First-principles data

compound & space group & system & theory & atomic volume [Å³/atom] & experimental value \\
\hline
Ti$_{3}$Hf$_{2}$ScN$_{6}$ & C2/m & - & r²SCAN & 10.5 & - \\
Cu$_{4}$Ni$_{3}$CoV$_{4}$ & P2/m & - & r²SCAN & 11.6 & - \\
Ga$_{3}$Co$_{4}$Sc$_{9}$ & P4/mmm & - & r²SCAN & 17.9 & - \\
ScAlW3O12 & P213 & - & PBEsol & 17.6 & - \\
TiGe$_{2}$O$_{6}$ & Cc & - & r²SCAN & 14.6 & - \\
SiC & Pbca & - & r²SCAN & 10.5 & SiC (R3m): volume 10.35 Å³/atom (diffraction) \\
NiHfW3O12 & P213 & - & HSE06 & 18.9 & - \\
Ruddlesden-Popper strontium orthotitanate & - & spin-unpolarized & r²SCAN & 13.6 & Sr2TiO4 (I4/mmm): volume 13.58 Å³/atom (diffraction) \\
W$_{4}$Ti$_{13}$N$_{19}$ & P$\bar{3}$m1 & - & r²SCAN & 10.1 & - \\
WTa$_{14}$Ti$_{2}$Si$_{4}$B$_{18}$ & Cmmm & - & r²SCAN & 11.0 & - \\
Cd$_{3}$Cs$_{2}$S$_{4}$ & Ibam & - & r2SCAN+rVV10 & 28.9 & - \\
SrNiO2 & Pmmn & - & r2SCAN+U & 13.2 & SrNiO2 (Cmcm): volume 14.34 Å³/atom (diffraction) \\
Ta$_{4}$RbCsO$_{10}$F$_{2}$ & I$\bar{4}$m2 & - & r²SCAN & 16.1 & - \\
NiAs-type SnCu & P6$_{3}$/mmc & - & r²SCAN & 18.6 & volume 19.33 Å³/atom (diffraction) \\
Hf$_{6}$LaN$_{9}$ & P$\bar{3}$1m & - & PBEsol & 14.3 & - \\
magnesium silicon phosphide & P4$_{1}$2$_{1}$2 & - & r²SCAN & 21.6 & MgSiP2 (I-42d): volume 20.65 Å³/atom (diffraction) \\
barium aluminum niobate & P6$_{3}$mc & - & r²SCAN & 13.0 & - \\
MoZnN$_{2}$ & P6$_{3}$/mmc & - & r²SCAN & 9.8 & - \\
Ni$_{2}$CoTa & Amm2 & - & r²SCAN & 11.9 & - \\
Hg$_{2}$Pd$_{2}$OsZr$_{2}$ & I4/mmm & - & r²SCAN & 18.6 & - \\
LiMg6ScGa8Al8O32 & P1 & - & r²SCAN & 9.7 & - \\
FeLi$_{2}$O$_{2}$ & Immm & - & r2SCAN+U & 10.2 & - \\
MoTaCsSe$_{2}$S$_{2}$ & Pmm2 & - & r2SCAN+rVV10 & 25.0 & - \\
LiPd4GeSi & P4/mmm & - & r2SCAN+rVV10 & 14.3 & - \\
CdZrScB$_{3}$ & P$\bar{3}$m1 & - & r²SCAN & 13.1 & - \\
Ti$_{16}$PtZn$_{15}$O$_{48}$ & P1 & - & r2SCANh & 10.3 & - \\
ScHf2Ti6N11 & C2/m & - & r²SCAN & 10.3 & - \\
La2Zn2SbAsO2 & P4mm & - & HSE06 & 20.3 & - \\
Ag4Ru6O19 & I23 & - & r²SCAN & 12.8 & - \\
Sn$_{3}$Cd$_{4}$PbLi$_{8}$Te$_{16}$ & P$\bar{4}$m2 & - & r2SCAN+rVV10 & 32.5 & - \\
ZrCuCsSe$_{2}$S & Cmcm & - & r²SCAN & 25.8 & - \\
lead aluminate & Amm2 & - & r²SCAN & 13.5 & PbAl2O4 (P1): volume 14.14 Å³/atom (diffraction) \\